DFT results

formula	space group	system	theory	remark	result	expt.
rhombohedral Mn3PtN	R-3m, No. 166	+2% biaxial strain in the (10-10) plane	GGA-PBEsol	doubtful	strain energy Es 7.169 meV per atom	-
α-quartz silicon(IV) oxide	P3_221, No. 154	-1.5% biaxial strain in the (0001) plane	GGA-PBE	-	strain energy Es 1.569 meV per atom; half-trace of the in-plane stress tensor (compression negative) -1.388 GPa	-
hexagonal titanium disulphide (TiS2)	P6_3/mmc, No. 194	-	PBE+D3(BJ)	-	volume per atom 18.3 A^3/atom	TiS2 (C2/m): volume 39.12 Å³/atom (diffraction)
zincblende SiGe	F-43m, No. 216	-	r²SCAN	-	volume per atom 21.5 A^3/atom	-
orthorhombic Pb2SbNbO6	Amm2, No. 38	-	GGA-PBE	-	hole effective mass (harmonic mean over directions) 0.407 m0	-
monoclinic BiSbTe3	P2/m, No. 10	+1% uniaxial strain along [010]	vdW-DF-cx	doubtful	strain energy Es 0.480 meV per atom	-
trigonal Ta2VCN2	P3m1, No. 156	-	MS2	-	DOS within ~0.2 eV of EF 0.471 states/eV per atom	-
GaAl2As3	I-4m2	+2% uniaxial strain along [001]	GGA-PBEsol	-	electron effective mass m* 0.08 m0	-
orthorhombic MoWO6	Amm2, No. 38	-	r²SCAN	-	electron effective mass m* 0.44 m0	-
tetragonal Hf2ZrTiO8	I-4, No. 82	-	HSE	-	calculated lowest direct band-gap energy E_dir 5.332 eV	-
orthorhombic Ag6SiSb	Pmm2, No. 25	-	GGA-PBEsol	-	volume per atom 17.4 A^3/atom	-
orthorhombic Au3Ga3Sb2	Pmm2, No. 25	-	PW91	-	DOS within ~0.2 eV of EF 0.391 states/eV per atom	-
stannic selenide (SnSe2)	-	two-dimensional structure	rev-vdW-DF2	without LO-TO splitting	maximum zone-center phonon frequency (no LO-TO splitting) 245 cm-1	-
double perovskite Sr2NiTeO6	C2/m, No. 12	-	GGA-PBEsol	-	Ni-site bond length averaged over the 6 nearest neighbours 2.050 Å	-
Mo	Im-3m	at 10 GPa	PET-MAD-S 1.6 (machine-learned potential)	-	volume per atom 14.9 A^3/atom	Mo (Im-3m) at ambient pressure: volume 15.58 Å³/atom (diffraction)
monoclinic InGa3Se4	Cm, No. 8	-	HSE06@PBE	-	calculated band gap 1.41 eV	-
tetragonal lead(II) titanate	-	at 10 GPa	PBE0	-	calculated lowest direct band-gap energy E_dir 3.511 eV	-
rhombohedral Li2NbTaO6	R-3, No. 148	-	SevenNet-l3i5 (machine-learned potential)	-	E_f -2.57 eV/atom	-
rhombohedral Mg2TiSiO6	R3, No. 146	-1.6% biaxial strain in the (10-10) plane	r²SCAN	-	length of lattice vector c 13.33 Å; volumetric mass density 3.960 g/cm3; mean nearest-neighbour (NN) spacing 1.840 Å; shortest Mg nearest-neighbour distance 1.986 Å; longest Mg bond length in the first coordination shell 2.161 Å; perpendicular strain ε⊥ along the (10-10) normal 1.072 %	-
orthorhombic HfMoP2	Imm2, No. 44	-1.6% uniaxial strain along [001]	GGA-PBEsol	-	DOS within ~0.2 eV of EF 0.186 states/eV per atom; mean Fermi speed 3.050 10⁵ m/s; strain energy Es 2.393 meV per atom; tension-positive uniaxial stress -3.136 GPa	-
SiC	Amm2	+1% biaxial strain in the (001) plane	non-SCC DFTB (tight binding)	-	minimum optical phonon frequency ω_min at the Γ point (imaginary modes negative) 249.5 cm-1	-
Ge2SSe	-	sheet	LDA (VWN)	-	calculated lowest direct band-gap energy E_dir 1.122 eV	-
orthorhombic Sn3ZnO4	Pmm2, No. 25	-1.5% biaxial strain in the (001) plane	PBE+D3(BJ)	-	longest O bond length in the first coordination shell 2.233 Å; perpendicular strain ε⊥ along the (001) normal 0.534 %	-
Y3Ru	Pnma	-1% biaxial strain in the (001) plane	GGA-PBEsol	-	volume per atom 25.3 A^3/atom	-
cubic Si7C	P-43m, No. 215	+3.6% shear strain between [110] and [001]	GFN1-xTB (tight binding)	-	DOS within ~0.2 eV of EF 0.152 states/eV per atom; strain energy Es 5.094 meV per atom; shearing stress 2.355 GPa	-
monoclinic Ge5Si3	Cm, No. 8	+4.5% uniaxial strain along [100]	GGA-PBEsol	-	tension-positive uniaxial stress 6.317 GPa	-
rhenium ditelluride (ReTe2)	-	two-dimensional structure, on the lattice of WTe2	GGA-PBEsol	-	vacuum work function 3.71 eV	-
tetragonal TaNbSe8	P422, No. 89	-0.75% biaxial strain in the (001) plane	GGA-PBE	-	calculated band gap 0.00 eV	-
Y3In2Al2GaN8	Cm	-1.2% uniaxial strain along [100]	PET-OMAD-S (machine-learned potential)	-	strain energy Es 1.471 meV per atom; tension-positive uniaxial stress -3.352 GPa	-
zhangpeishanite (BaFCl)	-	at 3 GPa	GGA-PBEsol	-	electron effective mass m* 0.52 m0	-
orthorhombic Hf2ZrAl	Pmm2, No. 25	+1.6% biaxial strain in the (010) plane	PET-MAD-S 1.6 (machine-learned potential)	-	strain energy Es 6.220 meV per atom; half-trace of the in-plane stress tensor (compression negative) 2.821 GPa	-
monoclinic YScAl2N4	C2/m, No. 12	-	WC	doubtful: it includes the strain energy of another functional's geometry	E_f -1.49 eV/atom	-